- orthorhombic Ta2O5 (Pmm2, #25), ε_biax = -0.8% in the (001) plane: LDA electron effective mass m* 0.57 m_0
- Ga4Se3S (Pm): PBE+D3(BJ) (remark: doubtful) static relative permittivity 10.0
- rhombohedral InSc3YN5 (R3m, #160): r²SCAN (remark: without LO-TO splitting) highest-frequency Γ mode without LO–TO splitting 638 cm^-1
- monoclinic Al2GaP3 (Cm, #8): GGA-PBE formation enthalpy -0.56 eV per atom
- cubic TiFeLa2S6 (Fm-3m, #225), at a pressure of 4.5 GPa: GGA-PBE (remark: doubtful) density of states N(E) averaged over approximately EF ± 0.2 eV 0.206 states/eV per atom
- double perovskite AgCs2AsCl6, +1.2% uniaxial strain parallel to [001]: PET-MAD-S 1.6 (machine-learned potential) energy relative to the unstrained structure 0.423 meV per atom, uniaxial stress (+ tensile, − compressive) 0.399 GPa
- cubic Fe4ScGd (F-43m, #216), at a pressure of 12 GPa: GGA-PBEsol (remark: not the ground state) net magnetization 2.01 μB/atom
- PtCu2 (P-3m1): LDA (remark: doubtful) Fermi velocity averaged over the Fermi surface 8.344 10⁵ m/s
- In4Ga2NAs5 (C2): GGA-PBE (remark: doubtful: it includes the strain energy of another functional's geometry) formation enthalpy -0.13 eV per atom
- TaW3Se5Te3 (Pm), -0.75% uniaxial strain along [100]: PBE+D3(BJ) volume per atom 21.8 Å^3/atom
- monoclinic In4BrClI2 (Cm, #8), at a pressure of 1 GPa: r²SCAN volume per atom 32.9 Å^3/atom
- rhombohedral ordered RuGe0.25Si0.75 (R3, #146), ε_biax = -2% in the (0001) plane: HSE06@PBE (remark: doubtful: the step to a band edge, which was taken from another method's bands, may not hold here) calculated smallest direct gap 0.248 eV
- trigonal WSSe (P3m1, #156), -0.75% uniaxial strain parallel to [11-20]: GFN1-xTB (tight binding) (remark: doubtful) mh* (harmonic average over directions) 0.867 m_0
- tetragonal CuCoLa2Sb4 (P-4m2, #115), ε_biax = -1.5% in the (001) plane: GGA-PBEsol density of states N(E) averaged over approximately EF ± 0.2 eV 0.717 states/eV per atom, spin polarization P close to the Fermi level -31.10 %, energy relative to the unstrained structure 3.804 meV per atom, mean in-plane stress σ∥ (positive = tensile) -1.598 GPa
- cubic SnS2 (Fd-3m, #227): HSE06@PBE calculated smallest direct gap 2.097 eV; vs observed: SnS2 (CdI2 type, P-3m1): smallest direct gap = 2.88 eV (single crystal, forbidden direct transitions, optical absorption)
- MoNbS3Se, free-standing 2D crystal, -0.5% equibiaxial in-plane strain: AM05 calculated bandgap 0.00 eV
- cubic Li (Im-3m, #229): optB88-vdW K0 14 GPa; vs observed: bulk modulus = 11.6 GPa (bcc, 298 K)
- alpha-Ti, ε_biax = +0.5% in the (0001) plane: PET-MAD-S 1.6 (machine-learned potential) volume per atom 17.6 Å^3/atom; vs observed: unstrained Ti (P63/mmc): volume = 17.66 Å³/atom (diffraction)
- tetragonal InRh2La2 (P4/mbm, #127): r²SCAN formation enthalpy -0.80 eV per atom
- cubic SiO2 (Fd-3m, #227), +1.2% uniaxial strain parallel to [001]: GGA-PBE (remark: doubtful) mh* (harmonic average over directions) 1.404 m_0
- tetragonal CuNi (I41/amd, #141), ε_biax = +2.25% in the (001) plane: GGA-PBE (remark: doubtful) lattice strain Δd/d0 of the (001) planes -3.057 %
- monoclinic Ti2ZrPb3O9 (Pm, #6), ε_biax = +1.6% in the (010) plane: GGA-PBE volume per atom 14.7 Å^3/atom
- monoclinic SnAl2Ga2O8 (C2/m, #12), under biaxial strain of +2% in the (001) plane, other dimensions fixed: SevenNet-0 (machine-learned potential) energy relative to the unstrained structure 9.879 meV per atom, mean in-plane stress σ∥ (positive = tensile) 6.774 GPa
- monoclinic Ge2SiN4 (Cc, #9): r²SCAN shortest N–neighbor distance in the first coordination shell 1.741 angstrom, longest N bond length in the first coordination shell 1.874 angstrom
- tetragonal BaLi2RbSe4 (I4mm, #107): LDA (remark: doubtful) density of states N(E) averaged over approximately EF ± 0.2 eV 0.244 states/eV per atom
- rhombohedral Co7Mo3Ti3 (R3m, #160): LDA formation enthalpy -0.31 eV per atom
- β-Zr (Im-3m): GGA-PBEsol (remark: doubtful) calculated density 6.980 g/cc; vs observed: density = 6.44 g/cm³ (β, bcc, high-temperature phase)
- EuYRu4Al6 (P6/mmm): GGA-PBEsol density of states N(E) averaged over approximately EF ± 0.4 eV 1.075 states/eV per atom, spin polarization P close to the Fermi level 25.59 %, maximum atom-resolved spin moment 6.423 μB
- InAuSb2 (P3m1): GGA-PBE formation enthalpy 0.06 eV per atom
- C3Si (P63mc): GW (G0W0@PBE) calculated smallest direct gap 4.508 eV
- trigonal SnHfS4 (P3m1, #156): r2SCAN+D3(BJ) calculated density 5.182 g/cc, average nearest-neighbor distance 2.551 angstrom, cell parameter a 3.639 angstrom, unit-cell parameter c 11.89 angstrom, Hf-site bond length averaged over the 6 nearest neighbours 2.538 angstrom
- TiCd (P4/nmm): GGA-PBEsol density of states N(E) averaged over approximately EF ± 0.2 eV 0.612 states/eV per atom, Fermi velocity averaged over the Fermi surface 3.566 10⁵ m/s